MS-B86bl run on monoclinic Mo₂W₃Ta₂ (C2/m, no. 12), neutral tungsten vacancy (next to 2 Mo, 4 Ta and 2 W), 28-atom cell, chemical potentials of the pure elements (remark: doubtful: it includes the strain energy of another functional's geometry) finished: defect formation enthalpy ΔHf = 3.83 eV
HSE06 hybrid DFT run on rhombohedral W₄Nb₃ (R3, no. 146), neutral tungsten antisite on the niobium site, 35 atoms/cell finished: electronic DOS in a window of about ±0.4 eV centered on the Fermi energy = 0.478 states/eV per atom
r2SCAN0 run on monoclinic CoBaSO (P2₁/m, no. 11), substitutional chlorine on the sulfur site, 1 out of 8 finished: computed largest Eg near the Fermi energy = 2.888 eV, computed occupied-unoccupied gap = 2.888 eV, total spin magnetic moment of the cell = 1 Bohr magnetons, maximum local spin moment = 2.539 Bohr magnetons [measured: undoped CoBaSO (Cmcm): band gap = 1.3 eV (single crystal, 295 K, optical conductivity from reflectance)]
DFT (PBEsol) run on Sn2Si5C (Cm) finished: electronic DOS in a window of about ±0.2 eV centered on the Fermi energy = 0.075 states/eV per atom, G_VRH = 52.15 GPa, aggregate Young's modulus Y (VRH) = 130.9 GPa, Poisson's ratio (Hill) = 0.255, calculated Vickers hardness (empirical relation) = 7.874 GPa, isotropic aggregate VP = 6.267 km s⁻¹
r2SCAN meta-GGA run on rhombohedral In₂Te₃ (10-11) (R-3c, no. 167), 9.2 Å thick film finished: surface energy σ = 0.00 J/m2
MACE-MPA-0 (machine-learned potential) run on tetragonal RhRuHf₂ (1 1 0) (P4/mmm, no. 123), 4.5 Å thick film finished: surface energy σ = 1.71 J/m2
r2SCAN meta-GGA run on monoclinic BiCsN (C2/m, no. 12), substitutional arsenic on the nitrogen site, 1 out of 8 finished: ΔE_sub = 1.13 eV
DFT (PBEsol) run on orthorhombic Cu₂SiS₃ (0 1 0) (Imm2, no. 44), 10.8 Å thick film finished: computed minimum direct band gap = 0.357 eV [measured: bulk Cu2SiS3 (Cc): band gap = 2.56 eV (powder)]
DFT-LDA run on trigonal Al₃GaAs₂Sb₂ (P3m1, no. 156) finished: computed occupied-unoccupied gap = 0.000 eV
PBEsol+DMFT run on tetragonal VZrN₂ (I4₁/amd, no. 141) (remark: not the ground state) finished: largest long-lived d-shell local moment in the paramagnetic state = 2.363 Bohr magnetons, maximum equal-time d-shell moment = 2.654 Bohr magnetons
MACE-MPA-0 (machine-learned potential) run on Ni9Hf7Ti2 (Cm) finished: formation enthalpy = -0.41 eV per atom
BEEF-vdW run on trigonal In₇Mg₂ (0001) (P-31m, no. 162), 7.3 Å thick film finished: computed electronic band gap = 0.00 eV
DFT (PBEsol) run on orthorhombic Ni₆PdCo (Cmmm, no. 65), substitutional gold on the nickel site (site 3 of 3), 1 out of 24 finished: electronic DOS in a window of about ±0.4 eV centered on the Fermi energy = 1.387 states/eV per atom, spin polarization around the Fermi energy = -65.97 %, total spin magnetic moment of the cell = 22.95 Bohr magnetons, maximum local spin moment = 1.847 Bohr magnetons
DFT-LDA run on monoclinic Y₁₂SiGeTe₆Se₄ (C2/m, no. 12) finished: electronic DOS in a window of about ±0.4 eV centered on the Fermi energy = 0.414 states/eV per atom
EV93 run on orthorhombic ZnHg₂O₃ (1 0 0) (Cmc2₁, no. 36), 5.3 Å thick film finished: computed electronic band gap = 1.54 eV
rVV10 run on monoclinic TiSTe (P2/m, no. 10), sheet, N = 4 layers finished: workfunction = 5.22 eV
HSE06 hybrid DFT run on RbNaMg2P2 (P4mm), Sr substituting for Rb, 1 in 8 (remark: doubtful: it includes the strain energy of another functional's geometry) finished: ΔE_sub = 0.08 eV
DFT (PBEsol) run on Ti3MoC4 (R-3m), (11-20) surface, 7.6 Å film finished: surface energy σ = 3.60 J/m2
DFT (PBEsol) run on tetragonal ZnCuMg₄ (I422, no. 97) finished: formation enthalpy = -0.08 eV per atom
DFT-LDA run on trigonal Ga₂Cu₃Pd₄ (P-3m1, no. 164) finished: electronic DOS in a window of about ±0.2 eV centered on the Fermi energy = 0.237 states/eV per atom
rVV10 run on rhombohedral Tl₂O (R-3m, no. 166), substitutional zinc on the thallium site (site 2 of 2), 1 out of 16 finished: computed largest Eg near the Fermi energy = 0.405 eV, computed occupied-unoccupied gap = 0.000 eV
MS-PBEl run on YbPb (P4/mmm), (101) surface, 11.0 Å film (remark: doubtful: it includes the strain energy of another functional's geometry) finished: surface energy σ = 0.61 J/m2
MACE-MPA-0 (machine-learned potential) run on GeSb4Se7 (P-3m1), Cl substituting for Se (site 3 of 4), 1 in 28 (remark: doubtful: it includes the strain energy of another functional's geometry) finished: ΔE_sub = -0.57 eV
DFT (PBEsol) run on orthorhombic Tl₂WMoO₈ (Immm, no. 71) finished: reflectivity at 589 nm = 15.81 %, real part of the complex refractive index at 589 nm = 2.170, Im(ñ) at 589 nm = 0.511, real part of the complex refractive index at 193 nm = 1.590, Im(ñ) at 193 nm = 1.096
DFT (PBEsol) run on monoclinic NiCoW₂ (0 1 0) (C2/m, no. 12), 4.2 Å thick film finished: electronic DOS in a window of about ±0.2 eV centered on the Fermi energy = 1.032 states/eV per atom, spin polarization around the Fermi energy = -23.00 %, maximum local spin moment = 0.923 Bohr magnetons
DFT (PBEsol) run on MnFe2Sn (R-3m), neutral Sn vacancy, 32-atom cell (remark: doubtful) finished: average displacement of first-nearest-neighbor atoms away from the defect site = -0.505 Å, max. displacement of host atoms = 0.947 Å
r2SCAN meta-GGA run on rhombohedral Ga₈NP₇ (R3, no. 146), neutral phosphorus antisite on the gallium site (site 1 of 4), 32 atoms/cell (remark: doubtful: the result may have an error that comes from the set-up or the analysis) finished: average displacement of first-nearest-neighbor atoms away from the defect site = -0.018 Å
HSE06 hybrid DFT run on trigonal VInBaF₆ (P3m1, no. 156), neutral fluorine vacancy (site 1 of 2), 27 atoms/cell finished: computed occupied-unoccupied gap = 0.722 eV, total spin magnetic moment of the cell = 7 Bohr magnetons, maximum local spin moment = 2.269 Bohr magnetons
PET-OMat-S+D3(BJ) (machine-learned potential) run on In2Al2GaAs4Sb (Imm2) finished: cell volume per atom = 26.2 Å^3/atom
DFT (PBEsol) run on triclinic Ga₂ZnMg₃P₂N₈ (P1, no. 1) finished: cell volume per atom = 10.9 Å^3/atom
SevenNet-0 (machine-learned potential) run on rhombohedral Bi₆AuPd₃Sb₂ (0001) (R-3, no. 148), 7.9 Å thick film (remark: doubtful: the cells may differ in a second way, such as a distortion that only some of them made, so their differences needn't come from the stated change) finished: surface energy σ = 0.13 J/m2
DFT (PBEsol) run on monoclinic Zn₄Cd₄S₇Te (Pm, no. 6), neutral cadmium vacancy (site 4 of 4), 32 atoms/cell (remark: doubtful: the moment doesn't fit the electron count, so bands are partly filled on this k-mesh) finished: computed largest Eg near the Fermi energy = 0.935 eV, computed occupied-unoccupied gap = 0.000 eV